Simulation summary

the learned potential PET-MAD, at its own relaxed structure and not DFT's run on orthorhombic SnZn5Ti2 in Pbam, #55 finished: volume after relaxation with a machine learning potential = 15.63 A^3/atom, MLFF-predicted E_form after MLFF relaxation = -0.256 eV per atom, energy relative to competing phases from a machine-learning potential at its own optimized geometries = -16 meV atom⁻¹
DFT-HSE06 run on Fe2TiO5 in Cc finished: volume = 10.3 A^3/atom; vs expt.: Fe2TiO5 (C2/c): volume = 10.43 Å³/atom (diffraction)
DFT-r2SCAN run on trigonal Y2Ge3N4 in P-3m1, #164 finished: density = 5.84 g/cm³, decomposition energy (negative if stable) = 503 meV atom⁻¹, cohesive energy Ec = 4.77 eV per atom
DFT-r2SCAN run on rhombohedral WTa3Zr2 in R-3m, #166 finished: volume = 19.8 A^3/atom
r²SCAN+rVV10 run on monoclinic Ni2Sb2Se5 in P21/m, #11 finished: magnetic moment = 0.00 μ_B/atom
r²SCAN+U run on tetragonal VSr3O5 in I4/mcm, #140 (remark: the magnetic order is undecided) finished: magnetic moment = 0.11 μ_B/atom
r²SCAN+rVV10 run on monoclinic ZrZnTe3 in C2/m, #12 finished: density = 5.85 g/cm³, decomposition energy (negative if stable) = 116 meV atom⁻¹, cohesive energy Ec = 3.77 eV per atom, Fermi-level density of states = 0.04 per eV per atom
DFT-PBEsol run on orthorhombic Re2Mo2H3 in Pbam, #55 finished: ΔHf = -0.07 eV per atom
DFT-r2SCAN run on WB4 in P63/mmc, (20-21) surface finished: E_surf = 3.04 J/m2
DFT-r2SCAN run on orthorhombic AlMnSi2 in Cmcm, #63 finished: density = 3.73 g/cm³, decomposition energy (negative if stable) = 174 meV atom⁻¹, cohesive energy Ec = 4.10 eV per atom, Fermi-level density of states = 0.37 per eV per atom
r²SCAN+rVV10 run on monoclinic Sn2ZnSb2(100) surface in C2/m, #12 finished: E_surf = 0.59 J/m2
DFT-r2SCAN run on triclinic GaScSiO5 in P-1, #2 finished: density = 4.30 g/cm³, decomposition energy (negative if stable) = 57 meV atom⁻¹, cohesive energy Ec = 6.18 eV per atom
PBEsol+DMFT at 600 K with a fixed double counting, paramagnetic run on tetragonal PtRhCo6 in P4/mmm, #123 finished: paramagnetic DMFT band gap = 0.0 eV, m*/m_DFT from DMFT = 2.30, γ_DMFT per f.u. = 114.3 mJ/(mol K²), largest single-axis instantaneous local moment from dynamical mean-field theory = 1.70 μ_B, maximum persistent local moment μ_loc (one Cartesian component, paramagnetic DMFT) = 0.95 μ_B
DFT-r2SCAN run on tetragonal Ba2O3 in I41/amd, #141 finished: volume = 18.5 A^3/atom
r²SCAN+U run on orthorhombic Rh2FeCuO5 in Cmcm, #63 finished: density = 7.28 g/cm³, decomposition energy (negative if stable) = 185 meV atom⁻¹, Fermi-level density of states = 0.27 per eV per atom
r²SCAN+rVV10 run on monoclinic CuSrAsF7 in Pc, #7 finished: ΔHf = -2.75 eV per atom
PET-MAD, harmonic, on a structure that the potential relaxed and DFT didn't run on SrW5Si3 in Pmma finished: MLIP-predicted lowest ω_opt(Γ) (< 0 if imaginary) = 12 cm^-1, MLIP highest zone-center phonon frequency without the non-analytical correction = 387 cm^-1, lowest cell-doubling zone-boundary phonon frequency (MLIP, imaginary modes shown as negative) = 3 cm^-1, imaginary soft-mode frequency from an ML potential (most negative value, 0 if none) = 0 cm^-1, highest phonon frequency from a machine-learned interatomic potential = 391 cm^-1, average phonon frequency from a machine-learning interatomic potential = 187 cm^-1
DFT-r2SCAN run on orthorhombic Sn2NbLa in Pmma, #51 finished: ΔHf = -0.54 eV per atom
r²SCAN+U run on triclinic HfFe2O5 in P-1, #2 finished: ΔHf = -2.42 eV per atom
PBEsol+DMFT at 600 K run on K3Na2Sr3Nb4Mo4O24 in C2, double counting: following, bands: pbesol, kelvin: 600 finished: magnetic-ion character at the poorer band edge in DMFT, set to 0 if gapless or if a wide band determines the gap = 0.00 %
DFT-r2SCAN run on hexagonal BeTa2C in P63/mmc, #194 finished: shear modulus μ = 127 GPa, Young's modulus of elasticity = 314 GPa
r²SCAN+rVV10 run on Zn2ZrTiTe6 in Pm finished: ΔHf = -0.75 eV per atom
r²SCAN+rVV10 run on Ga2TeF4 in Pc finished: volume = 16.4 A^3/atom
DFT-r2SCAN run on Mn3Cu3GaGe in Amm2 finished: ΔHf = -0.07 eV per atom
r²SCAN+U run on orthorhombic AlFe3O6 in Pna21, #33 finished: density = 4.66 g/cm³, decomposition energy (negative if stable) = 30 meV atom⁻¹
r²SCAN+U run on monoclinic CrBF6 in P2/c, #13 finished: volume = 10.5 A^3/atom
DFT-r2SCAN run on monoclinic MoPtMgO6 in P21/m, #11 finished: ΔHf = -1.80 eV per atom
r²SCAN+rVV10 run on tetragonal Zn5CN2 in I-4m2, #119 finished: volume = 13.7 A^3/atom
DFT-PBEsol run on cubic VFe2Ge in Fm-3m, #225 finished: volume = 11.4 A^3/atom
HSE06 with spin-orbit coupling run on orthorhombic Sn2PbHg3NaK5 in Ama2, #40 finished: minimum direct gap minus fundamental gap from HSE06 with spin-orbit coupling = 0.22 eV, Eg(HSE06) − Eg(HSE06+SOC) = -0.03 eV, Eg (HSE06, no SOC) = 0.16 eV
DFT-r2SCAN run on BaLa5Ga3 in Pnma finished: density = 6.29 g/cm³, decomposition energy (negative if stable) = 57 meV atom⁻¹, cohesive energy Ec = 3.79 eV per atom, Fermi-level density of states = 0.83 per eV per atom
r²SCAN+rVV10 run on CaAuSb in P63/mmc finished: volume = 25.1 A^3/atom; vs expt.: volume = 23.85 Å³/atom (diffraction)